First-principles data

HSEsol gives AlGaO3 in R32 a calculated Eg (direct) of 5.986 eV. In the lab, AlGaO3 (alloy, R-3c) shows a band gap of 6.45 eV (film, XPS energy-loss onset).
GGA-PBE gives ordered Mg0.6Zn0.4O in C2/m, monoclinic (biaxially strained by -1.6% in the (001) plane) a calculated Eg (direct) of 2.721 eV.
PBEsol0 predicts that Pb2HfTiO6 in Fm-3m, cubic (remark: doubtful: the step to a band edge, which was taken from another method's bands, may not hold here) has a calculated Eg (direct) of 4.746 eV.
GGA-PBEsol gives TiGe3O8 in C2/m, monoclinic (biaxially strained by +1% in the (010) plane) a calculated Eg (direct) of 1.939 eV.
GLLB-SC gives ordered GeS0.25Te0.75 in Pm, monoclinic (biaxially strained by +2.25% in the (001) plane) a calculated Eg (direct) of 0.749 eV.
r2SCAN+D3(BJ) predicts that ordered Cs0.5K0.5F in P4/mmm, tetragonal has a calculated Eg (direct) of 5.940 eV.
GW (G₀W₀@PBE) predicts that cubic CsSnI3 in Pm-3m, cubic has a calculated Eg (direct) of 0.767 eV.
GGA-PBE gives Li2SnMoO6 in R-3, rhombohedral (biaxially strained by -1.5% in the (0001) plane) a calculated Eg (direct) of 2.839 eV.
GGA-PBE predicts that Sr2TiN2Br2 in I4/mmm, tetragonal (ε_[001] = -0.8%, uniaxial) has a calculated Eg (direct) of 0.442 eV.
GGA-PBEsol gives wurtzite GaN in P6_3mc, hexagonal (biaxially strained by -1% in the (0001) plane) a calculated Eg (direct) of 1.940 eV. Experimentally, unstrained GaN (P63mc) has a band gap of 3.39 eV (bulk).
r2SCAN+D3(BJ) predicts that Hf2TiS3Se3 in Cm, monoclinic (biaxially strained by +1.5% in the (001) plane) has a calculated Eg (direct) of 0.521 eV.
DFT-LDA gives ordered Mg0.4Zn0.6O in Imm2, orthorhombic (biaxially strained by -0.5% in the (001) plane) a calculated Eg (direct) of 1.582 eV. In the lab, Mg0.4Zn0.6O (alloy, wurtzite, P63mc) shows an optical gap of 4.35 eV (film, 298 K, approximate, excitonic absorption edge, barrier layers, optical transmittance).
HSE predicts that a nanosheet of CoNbS4 (remark: doubtful: the step to a band edge, which was taken from another method's bands, may not hold here) has a calculated Eg (direct) of 1.098 eV.
mBJ predicts that ScTaO4 in P2_1, monoclinic (keeping the YTaO4 lattice) has a calculated Eg (direct) of 4.542 eV.
r²SCAN predicts that Sc2GaN3 in Pm, monoclinic has a calculated Eg (direct) of 3.163 eV.
DFT-LDA predicts that MgZn2O3 in P3m1, trigonal (biaxially strained by +1.2% in the (0001) plane) has a calculated Eg (direct) of 1.113 eV. Measurements on MgZn2O3 (alloy, P63mc) find a band gap of 3.99 eV (film, optical transmission).
HSE predicts that Sc2AlGaO6 in R3 (+3.6% biaxial strain in the (0001) plane) has a calculated Eg (direct) of 5.338 eV.
HSE06@PBE predicts that AlNbO4 in P-4m2, tetragonal (pressurized to 20 GPa) has a calculated Eg (direct) of 4.511 eV.
HSE predicts that cubic GeTe in Fm-3m (remark: doubtful: the step to a band edge, which was taken from another method's bands, may not hold here) has a calculated Eg (direct) of 0.344 eV.
PBE0@PBE gives Cd2ZnTe3 in I-4m2, tetragonal a calculated Eg (direct) of 2.078 eV.
GGA-PBE predicts that AlZr2NbO8 in I-4, tetragonal (ε_[001] = -1%, uniaxial) has a calculated Eg (direct) of 3.080 eV.
GGA-PBEsol predicts that InGaAsP in Cm (remark: doubtful: the gap is so narrow that the bands may be crossed or inverted) has a calculated Eg (direct) of 0.139 eV.
SCAN predicts that tetragonal rutile SnO2 has a calculated Eg (direct) of 1.663 eV. When it is measured, the band gap is 3.7 eV (rutile, 0 K).
DFT-LDA predicts that Sc4AlGaN6 in P4/nmm, tetragonal (biaxially strained by -0.75% in the (100) plane) (remark: doubtful: the gap is so narrow that the bands may be crossed or inverted) has a calculated Eg (direct) of 0.110 eV.
HSE gives ThPdSn in F-43m, cubic (keeping the ThNiSn lattice) a calculated Eg (direct) of 0.661 eV.
r²SCAN gives Sc2O3 in R3m, rhombohedral a calculated Eg (direct) of 4.090 eV. Experimentally, Sc2O3 (bixbyite, Ia-3) has a band gap of 6.3 eV.
PBE0@PBE predicts that α-Sn2P2O7 in P21/c (+1.5% biaxial strain in the (001) plane) has a calculated Eg (direct) of 5.179 eV.
HSE predicts that cubic SrTiO3 (biaxially strained by +1% in the (001) plane) has a calculated Eg (direct) of 3.503 eV. When unstrained SrTiO3 (cubic perovskite, Pm-3m) is measured, the smallest direct gap is 3.75 eV (Γ-Γ).
GGA-PBEsol gives ZnAl2O4 in Fd-3m (on the lattice of ZnGa2O4) a calculated Eg (direct) of 3.195 eV.
GW (G₀W₀@PBE) predicts that Sc2GaAlS6 in R3, rhombohedral (ε_[0001] = +2%, uniaxial) has a calculated Eg (direct) of 2.777 eV.
HSE06+D3(BJ) gives CdHgSeTe in R3m, rhombohedral (biaxially strained by +2% in the (0001) plane) a calculated Eg (direct) of 0.314 eV.
r2SCANh gives MgCo2O4 in Pmmn, orthorhombic (biaxially strained by -3.6% in the (100) plane) a calculated Eg (direct) of 2.845 eV.